[PBE] cadmium metastannate (R32, rhombohedral): calculated band gap = 0.56 eV; vs measured: CdSnO3 (Pnma): band gap = 3.0 eV (powder)
[PET-OMAD-S (machine-learned potential)] paraelectric lithium niobate, under biaxial strain of +1.5% in the (0001) plane: volume = 10.8 Å³ per atom; vs measured: unstrained LiNbO3 (R-3c): volume = 10.29 Å³/atom (diffraction)
[PET-OMAD-S (machine-learned potential)] ZrMoN2 (R-3m): shear modulus (Hill average) = 83.36 GPa, Young's modulus (Hill average) = 227.6 GPa, elastic constant C11 = 386.8 GPa, elastic constant C12 = 264.9 GPa, elastic constant C13 = 207.6 GPa, elastic constant C33 = 405.3 GPa
[PBEsol] Sn3Zr3N8 (R-3m, rhombohedral): electron effective mass = 0.53 electron masses
[r2SCAN+D3(BJ)-ATM] In2SbP (P-4m2), on the lattice of In2AsP: calculated band gap = 0.46 eV
[LDA] SbPO5 (C2/c): volume = 12.3 Å³ per atom; vs measured: volume = 12.35 Å³/atom (diffraction)
[PBE] Sn2Si3 (Cm, monoclinic), under biaxial strain of -1% in the (001) plane: density of states within about 0.2 eV of the Fermi level = 0.070 states/eV per atom, energy relative to the unstrained cell = 2.063 meV/atom, mean in-plane stress, positive in tension = -1.181 GPa
[vdW-DF-cx] y-yttrium pyrosilicate (remark: doubtful: it includes the strain energy of another functional's geometry): formation energy = -3.35 eV per atom
[SevenNet-0 (machine-learned potential)] FeAuTe2 (Cm, monoclinic), +1.5% axial strain in the [100] direction: volume = 28.8 Å³ per atom
[EAM (force field)] NiCo3Fe4 (Cmmm, orthorhombic), shear strain of +4.5% between the [100] and [010] directions: energy relative to the unstrained cell = 8.853 meV/atom, shear stress = 5.526 GPa
[GFN1-xTB (tight binding)] SnGe5Si2 (P3m1, trigonal), P3m1 configuration, 20% heteroatomic pairs: density of states within about 0.4 eV of the Fermi level = 0.106 states/eV per atom
[LDA] Al5BN3P3 (Cm, monoclinic), at 12 GPa: density of states within about 0.4 eV of the Fermi level = 0.147 states/eV per atom
[HSE06] KLaTi2O6 (I-42m): calculated band gap = 3.48 eV
[MACE-MPA-0+D3(BJ) (machine-learned potential)] Hf2PbBaO6 (Pmm2, orthorhombic), [001] axis strained by +2.4%, remaining dimensions unchanged: energy relative to the unstrained cell = 6.540 meV/atom, uniaxial stress, positive in tension = 5.527 GPa
[PBEsol] InGa5N6 (Cm): volume = 12.0 Å³ per atom
[PET-OMat-S+D3(BJ) (machine-learned potential)] Ga2In2P3As (R3m, rhombohedral), under biaxial strain of -3% in the (0001) plane: volume = 22.5 Å³ per atom
[SevenNet-l3i5+D3(BJ) (machine-learned potential)] Ga4PN3 (P-43m, cubic), at 5 GPa (remark: without LO-TO splitting): highest zone-center phonon = 571 cm⁻¹
[PBEsol] MoMnC2 (P63/mmc, hexagonal), at 3 GPa: volume = 9.0 Å³ per atom
[revPBE] NiTi3Si8 (Cmmm, orthorhombic): density of states within about 0.4 eV of the Fermi level = 0.486 states/eV per atom
[PET-MAD-S 1.6 (machine-learned potential)] Chevrel-phase Mo6NaSe8: volume = 21.4 Å³ per atom; vs measured: volume = 20.66 Å³/atom (300 K, diffraction)
[PBE] LaYGa2O6 (P-3m1): volume = 13.6 Å³ per atom
[LDA] AlGaBN3 (Cm, monoclinic), at 8 GPa: hole mass (harmonic mean over directions) = 0.840 m_e
[r2SCAN] TiHfN2 (P-3m1, trigonal): formation energy = -1.87 eV per atom
[r2SCAN] MoHfN2 (P3m1, trigonal): formation energy = -1.00 eV per atom
[PBE] AlGa7P3As5 (Cm, monoclinic), +3% axial strain in the [001] direction: volume = 23.0 Å³ per atom
[PBEsol] RhCoAs (P-62m, hexagonal), at 2 GPa: density of states within about 0.2 eV of the Fermi level = 1.197 states/eV per atom, spin polarisation near the Fermi level = -86.14 %, largest spin moment on one atom = 1.087 μB
[SevenNet-0 (machine-learned potential)] FeCo (C2/m, monoclinic), +3% axial strain in the [010] direction: energy relative to the unstrained cell = 4.044 meV/atom, uniaxial stress, positive in tension = 4.424 GPa
[HSE06@PBE] indium monosulfide, freestanding sheet, constrained to the InSe lattice: electron affinity = 4.66 eV
[PBE+D3(BJ)] GaLiF4 (R-3m, rhombohedral): volume = 10.3 Å³ per atom
[PBE+D3(BJ)] MoSeTe (P-6m2, hexagonal): volume = 21.7 Å³ per atom
[MACE-MPA-0+D3(BJ) (machine-learned potential)] AlY2ScO6 (P-6m2, hexagonal): formation energy = -3.60 eV per atom
[HSE06@PBE] Ge2Si3O10 (C2, monoclinic): calculated smallest direct gap = 6.603 eV